rubidium indium iron fluoride RbIn₂FeF₁₀ in Pmma / PBE+U / total magnetic moment per atom: 0.00 Bohr magnetons per atom
Ru-Ni-Al compound RuNiAl₃ in I4mm / LDA (VWN) / electronic density of states near the Fermi level (within about 0.2 eV): 0.317 states/eV per atom
clausthalite (PbSe), NaCl-type starting structure / rVV10 / enthalpy of formation: -0.58 eV/atom; vs expt.: formation enthalpy = -103 kJ/mol (cubic)
PbSi2Ge3 in I-4m2 / SevenNet-l3i5 (machine-learned potential) / enthalpy of formation: 0.12 eV/atom
vanadium iron phosphide VFeP in F4̄3m / AM05 / enthalpy of formation: -0.79 eV/atom
MgZnSSe in P3m1 / TASK / conduction-band effective mass: 0.26 m_e
IrCu2Al in R3m, on the lattice of AgCu2Al / r2SCAN / average distance from each atom to its closest neighbor: 2.544 Å / mean Ir-site bond distance (CN = 14): 2.782 Å
tungsten titanium silicide WTi₃Si₄ in Pmm2, P = 8 GPa / LDA / electronic density of states near the Fermi level (within about 0.2 eV): 0.486 states/eV per atom
silver tantalum niobium oxide Ag₂TaNbO₆ in R3, biaxial ε∥ = +2%, (112̄0) plane / PET-OMAD-S+D3(BJ) (machine-learned potential) / strain energy per atom: 6.369 meV per atom / average in-plane normal stress (+ tensile, − compressive): 4.372 GPa
AlAsO₄ in I4̄ / PBEsol (remark: without LO-TO splitting) / ω_max(Γ): 949 cm-1
CsLaAl2Ge2 in Pmm2, +2.4% biaxial strain in the (001) plane / SevenNet-0 (machine-learned potential) / strain energy per atom: 5.577 meV per atom / average in-plane normal stress (+ tensile, − compressive): 1.310 GPa
SnGeC₁₄ in P4̄2m / GFN1-xTB (tight binding) / harmonic mean of the directional hole effective masses: 0.517 m_e / modulus of rigidity (Hill average): 227.5 GPa / Hill Young's modulus EH: 566.5 GPa / elastic modulus C11: 608.5 GPa / elastic modulus C12: 249.1 GPa
Ir4AlGa3 in Im-3m / PBEsol / atomic volume: 13.6 Å³/atom
rock-salt YAs in Fm-3m, -2.25% uniaxial strain along [001], other dimensions held / CHGNet 0.3.0 (machine-learned potential) / strain energy per atom: 4.496 meV per atom / uniaxial stress (+ tensile, − compressive): -2.665 GPa
niobium phosphide NbP in I4₁md, biaxial ε∥ = +0.75%, (001) plane / PBEsol (remark: without LO-TO splitting) / ω_max(Γ): 389 cm-1; vs expt.: unstrained NbP (non-centrosymmetric body-centred tetragonal (NbAs type), I41md): highest zone-centre phonon = 389.2 cm⁻¹ (single crystal, 300 K, polarized micro-Raman)
rubidium gold bromide RbAu₂Br₃ in Cmcm / LDA (remark: doubtful) / harmonic mean of the directional hole effective masses: 0.916 m_e
CdTeMoO6 in P-421m, +2% biaxial strain in the (001) plane, other dimensions held / PBE+D3(BJ) / strain energy per atom: 6.397 meV per atom / average in-plane normal stress (+ tensile, − compressive): 3.434 GPa
BiSbSe3 in C2/m / LDA / computed bandgap: 0.30 eV
W₂Mo₂Se₃Te₅ in P3m1, +2% strain along [0001], no Poisson relaxation / rev-vdW-DF2 / conduction-band effective mass: 0.46 m_e
Zn₂SSe in P3m1, biaxial ε∥ = -1.2%, (0001) plane / PBEsol / lowest zone-center optical phonon frequency (negative if imaginary): 31.85 cm-1 / orientationally averaged electronic relative permittivity εr,∞: 6.704 / polarization-averaged long-wavelength refractive index: 2.589
lithium thallium indium carbide LiTlIn₂C₂ in P6̄m2 / PET-MAD-S 1.6 (machine-learned potential) / modulus of rigidity (Hill average): 15.61 GPa / Hill Young's modulus EH: 40.51 GPa / elastic modulus C11: 69.68 GPa / elastic modulus C12: 32.41 GPa / elastic modulus C13: 13.56 GPa / elastic modulus C33: 50.67 GPa
β-MoSi₂ in P6₂22 / PBE / enthalpy of formation: -0.47 eV/atom; vs expt.: MoSi2 (I4/mmm): formation enthalpy = -132 kJ/mol, or -0.455 eV/atom (298 K, Knudsen effusion)
HfNbGe₂O₈ in I4̄ / PBE / enthalpy of formation: -2.23 eV/atom
Al₄AsP₃ in P4̄3m, biaxial ε∥ = +0.75%, (111) plane / PBE0 / computed bandgap: 2.63 eV